Q: What does DFT (LDA) give for Y2PtCd [Fm-3m] (remark: without LO-TO splitting)?
A: The top zone-centre optical mode is 166 cm^-1.

Q: What does DFT-PBEsol give for LiICl2 [P63/mmc, #194] (remark: without LO-TO splitting)?
A: The top zone-centre optical mode is 299 cm^-1.

Task: estimate the hybrid DFT (HSE06) result for MgInBr2Cl [P4/mmm] (remark: without LO-TO splitting).
Answer: top zone-centre optical mode 304 cm^-1

Task: estimate the hybrid DFT (HSE06) result for HgHfF6 [R-3, #148] (remark: without LO-TO splitting).
Answer: top zone-centre optical mode 644 cm^-1

Q: What does DFT-PBEsol give for MoPt2 [Immm, #71] (uniaxial strain ∥ [010]: -3%) (remark: without LO-TO splitting)?
A: The top zone-centre optical mode is 195 cm^-1.

Q: What does hybrid DFT (HSE06) give for Cs3ZnF6 [P-1, #2] (remark: doubtful: this method may have relaxed the cell to another structure than the given one; without LO-TO splitting)?
A: The top zone-centre optical mode is 480 cm^-1.

Q: What does DFT-PBEsol give for Ca3Se2Te [P-3m1, #164] (at a pressure of 2 GPa) (remark: without LO-TO splitting)?
A: The top zone-centre optical mode is 255 cm^-1.

Q: What does DFT (r2SCAN) give for Nb2FePtSn2 [I-42d, #122] (under biaxial strain of -3% in the (100) plane) (remark: without LO-TO splitting)?
A: The top zone-centre optical mode is 290 cm^-1.

Task: estimate the DFT (r2SCAN) result for PbGe2Te3 [Cm, #8] (under biaxial strain of +1% in the (001) plane) (remark: without LO-TO splitting).
Answer: top zone-centre optical mode 158 cm^-1

Q: What does DFT (r2SCAN) give for WPtRh [P4/nmm, #129] (remark: without LO-TO splitting)?
A: The top zone-centre optical mode is 235 cm^-1.

Task: estimate the hybrid DFT (HSE06) result for Nb2V3Fe [R-3m, #166] (under biaxial strain of -3% in the (0001) plane) (remark: without LO-TO splitting).
Answer: top zone-centre optical mode 441 cm^-1

Task: estimate the SevenNet-0 (machine-learned potential) result for ScTiO [P4/nmm, #129] (remark: without LO-TO splitting).
Answer: top zone-centre optical mode 447 cm^-1

Q: What does DFT-PBEsol give for LiSiNO [Pmmn, #59] (lattice parameters set to LiTiNO values) (remark: without LO-TO splitting)?
A: The top zone-centre optical mode is 734 cm^-1.

Task: estimate the DFT (LDA) result for 1T-PtS2 (remark: doubtful: it relaxed to a cell whose proportions differ from the given one's by over 8%; without LO-TO splitting).
Answer: top zone-centre optical mode 338 cm^-1
In the lab, PtS2 (P-3m1) shows a highest zone-centre phonon of 343 cm⁻¹ (film, Raman).

Task: estimate the rev-vdW-DF2 result for InBi [P4/nmm] (+0.8% biaxial strain in the (001) plane) (remark: without LO-TO splitting).
Answer: top zone-centre optical mode 110 cm^-1

Q: What does hybrid DFT (HSE06) give for Ca2InIO6 [R3, #146] (remark: without LO-TO splitting)?
A: The top zone-centre optical mode is 707 cm^-1.

Q: What does PET-OMat-S (machine-learned potential) give for Sr2AgAuO4 [C2/m, #12] (+1% biaxial strain parallel to (100), zero out-of-plane strain) (remark: without LO-TO splitting)?
A: The top zone-centre optical mode is 530 cm^-1.

Task: estimate the DFT (r2SCAN) result for Nb2Mn3Si [R-3m, #166] (remark: without LO-TO splitting).
Answer: top zone-centre optical mode 476 cm^-1

Q: What does DFT (r2SCAN) give for LiSn2I5 [C2, #5] (uniaxial strain ∥ [100]: +2%) (remark: without LO-TO splitting)?
A: The top zone-centre optical mode is 207 cm^-1.

Q: What does DFT (r2SCAN) give for MoAlB4 [P6/mmm] (remark: without LO-TO splitting)?
A: The top zone-centre optical mode is 909 cm^-1.

Task: estimate the PET-OMAD-S+D3(BJ) (machine-learned potential) result for ordered Hg0.6Zn0.4Te [I-4m2, #119] (remark: without LO-TO splitting).
Answer: top zone-centre optical mode 191 cm^-1

Task: estimate the r2SCAN+D3(BJ)-ATM result for Au3TaSSe3 [R3m, #160] (remark: without LO-TO splitting).
Answer: top zone-centre optical mode 363 cm^-1

Q: What does DFT-PBEsol give for BeZn3Te4 [R3m] (+6.75% shear strain between [1-100] and [0001]) (remark: without LO-TO splitting)?
A: The top zone-centre optical mode is 466 cm^-1.

Q: What does DFT-PBEsol give for YMn2GeSi [I4mm] (remark: without LO-TO splitting)?
A: The top zone-centre optical mode is 393 cm^-1.